Compound & Symmetry & Case & experimental value & Theory & Remark & Calculated band-gap energy [eV] \\
\hline
SrN6 & P21/m & +1.5% uniaxial strain along [100] & - & PBEsol & - & 3.9 \\
ZnPbP$_{2}$ & Aem2 & - & - & HSE06 & - & 0.4 \\
TaPtS$_{2}$Se$_{2}$ & P2/m & - & - & r2SCAN+rVV10 & - & 0.0 \\
perovskite SrBiO$_{3}$ & - & +3% biaxial strain in the (010) plane, other dimensions held & - & r²SCAN & - & 0.6 \\
Co$_{2}$ZrSi$_{2}$ & I4/mmm & +3% biaxial strain in the (100) plane, other dimensions held & - & r2SCAN+rVV10 & - & 0.0 \\
Ba$_{2}$La$_{2}$O$_{5}$ & P2$_{1}$/c & +0.75% biaxial strain in the (001) plane & - & PBE0 & - & 6.0 \\
NbRu$_{3}$ & I4/mmm & -2.4% uniaxial strain along [001] & unstrained NbRu3 (phase not stated): band gap = 0 eV (a metal, no gap) & MS1 & - & 0.0 \\
NiTiO3 & Pnma & - & - & evGW0@r2SCAN & - & 3.1 \\
ordered HgSe$_{0.75}$Te$_{0.25}$ & R3m & on the lattice of Cd4Se3Te & - & HSE06 & - & 0.0 \\
ScGe$_{2}$SbTe$_{5}$ & P3m1 & at 3 GPa & - & evGW0@r2SCAN & doubtful & 0.3 \\
MnS (manganese(II) sulfide) & I-4m2 & - & - & HSE03 & - & 3.3 \\
ordered GaP$_{0.5}$As$_{0.5}$ & Cm & +2% biaxial strain in the (010) plane & unstrained GaP0.5As0.5 (alloy, F-43m): band gap = 2.05 eV & TASK & - & 1.8 \\
CaFeOTe & P2$_{1}$/m & +2% biaxial strain in the (001) plane & - & B3PW91 & - & 2.8 \\
ScMn$_{2}$Al$_{5}$ & I4/mmm & +0.8% biaxial strain in the (001) plane & - & PBEsol+DMFT & - & 0.0 \\
HfSiO4 & I41/amd & -1% biaxial strain in the (001) plane & unstrained HfSiO4 (amorphous): band gap = 6.0 eV & PBEsol & - & 5.5 \\
LaAuO3 & Ama2 & - & - & r2SCAN0 & - & 4.4 \\
CaIn$_{2}$As$_{2}$ & P6$_{3}$/mmc & - & - & PBEsol & - & 0.0 \\
BeO (beryllia) & P4$_{2}$/mnm & +2% biaxial strain in the (100) plane & unstrained BeO (P63mc): band gap = 10.6 eV & SCAN & - & 7.8 \\
BaSrGa2H10 & Imm2 & - & - & HSE06 & - & 4.0 \\
rhombohedral LaCuO$_{3}$ & - & +1% biaxial strain in the (0001) plane & - & HSE06 & - & 0.0 \\
Zn$_{2}$HgS$_{3}$ & P1 & - & - & HSE06 & - & 1.6 \\
Hf4ZrS6Se4 & P3m1 & at 0.5 GPa & - & HSE06+D3 & - & 1.2 \\
B2 iron monoaluminide & - & +1.5% shear strain between [001] and [110] & unstrained FeAl (Pm-3m): band gap = 0 eV (metallic, no gap) & LDA & - & 0.0 \\
ordered Ge$_{1.5}$Si$_{1.5}$C$_{2}$ & Imm2 & - & - & OFR2 & - & 0.0 \\
Cs$_{2}$NpI$_{6}$ & Fm-3m & - & - & PBEsol+SOC & - & 0.3 \\
SrZrSe$_{3}$ (strontium zirconium selenide) & Pnma & +0.5% uniaxial strain along [001] & - & HSE12s & - & 0.9 \\
MoSe$_{2}$ (molybdenum diselenide) & P-6m2 & at 4 GPa & MoSe2 (2H, P63/mmc) at ambient pressure: band gap = 1.1 eV (indirect) & SOGGA11 & - & 0.7 \\
TiAuIn$_{2}$ & P4/mmm & - & - & LDA & - & 0.0 \\
Fe$_{7}$Co$_{2}$Al$_{3}$ & Cm & - & - & HSE06 & - & 0.0 \\
LiSr2AgO4 & P4/mmm & - & - & vdW-DF-C09 & - & 0.5 \\
C8H26Al2N4 & P-1 & - & - & HSE06+D3 & - & 5.0 \\
TaW$_{3}$S$_{4}$Se$_{4}$ & Imm2 & - & - & r2SCAN+D3(BJ) & - & 0.0 \\